When a Pb-on-Ta substitution in hexagonal tantalum diboride (1 in 8) is calculated with DFT-PBEsol, the substitution energy E_sub is 8.24 eV.
We ran DFT (r2SCAN) on neutral Al on the Si site in hexagonal SrAlSi (P6̄m2) (24-atom cell) and found that its mean outward relaxation of the nearest neighbours around the defect is 0.025 Å and its largest atomic shift in the host crystal is 0.025 Å.
When an Au-on-Al substitution in 3R-copper aluminum dioxide (1 in 7) is calculated with DFT-PBE, the net spin magnetization integrated over the cell is 2 Bohr magnetons and the largest single-site spin moment (m_max) is 0.739 Bohr magnetons.
When the (110) surface of rock-salt titanium(III) nitride (10.4 Å film) is calculated with DFT (LDA), the work function Φ is 3.52 eV. Measurements on TiN (Fm-3m) find a work function of 4.7 eV.
We ran DFT-PBEsol on a Sr-on-Ba substitution in monoclinic BaTiO₃ (barium metatitanate) (Pm) (1 in 6) and found that its calculated largest spacing between adjacent energy levels near the Fermi level is 2.051 eV and its calculated energy gap between occupied and unoccupied states is 2.051 eV. As measured, undoped BaTiO3 (P4mm) has a band gap of 3.23 eV.
When the (100) surface of beta-copper(I) gallium oxide (13.3 Å film) is calculated with DFT (r2SCAN), the calculated energy band gap is 0.42 eV. Experiment gives bulk CuGaO2 (Pna21) a band gap of 1.47 eV (powder, diffuse reflectance absorption edge).
When a neutral H interstitial in C (Fd-3m) (54-atom cell, from the pure elements) is calculated with DFT-PBE (remark: doubtful: it includes the strain energy of another functional's geometry), the E_form is 5.36 eV.
We ran DFT-PBE on the (100) surface of tetragonal SnMgO₂ (P4/nmm) (4.7 Å film) and found that its surface energy per unit area is 1.09 J m-2.
When a Li-on-Ga substitution in hexagonal YGa₂ (P6/mmm) (1 in 16) is calculated with vdW-DF-cx, the DOS within ~0.4 eV of EF is 0.427 states/eV per atom.
When an In-on-Si substitution (next to 4 Co, 2 Pt and 2 Si) in orthorhombic CoPtSi₂ (Pmc2₁) (6.25% In) is calculated with DFT-PBEsol, the DOS within ~0.4 eV of EF is 0.303 states/eV per atom.
When an Au-on-Pd substitution in tetragonal PtPdSi (I4̄m2) (1 in 8) is calculated with PET-OMat-S (machine-learned potential) (remark: doubtful), the substitution energy E_sub is 1.33 eV.
We ran HSE06@PBE on the (110) surface of CsCl-type muriate of potash (16.3 Å film) and found that its E_vac − E_CBM is 1.10 eV. In the lab, KCl (Fm-3m) shows an electron affinity of 0.6 eV (published photoelectric threshold minus luminescence-excitation gap).
When an ultrathin sheet of orthorhombic MoSSe (Pnma) (4 layers) is calculated with HSE06@PBE, the ionization potential is 5.26 eV.
We ran DFT-PBEsol on monoclinic K₂BiSbTe₄ (C2/m) and found that its separation of the closest pair of atoms is 3.068 Å.
We ran DFT-PBEsol on an Au-on-Co substitution (site 2 of 4) in tetragonal FeCo₇ (P4/mmm) (14.3% Au) and found that its length of lattice vector a is 3.582 Å, its c-axis length is 7.060 Å, its average distance from the impurity site to the 12 nearest atoms is 2.565 Å and its relative variation of the volume per atom is 7.828 %.
When a film, in (110) orientation, of SnPtTe₄ (about 11 Å thick ({100} on the underlying cubic axes), with Zr for the outermost Pt) is calculated with hybrid DFT (HSE06), the calculated minimum direct band gap is 0.466 eV.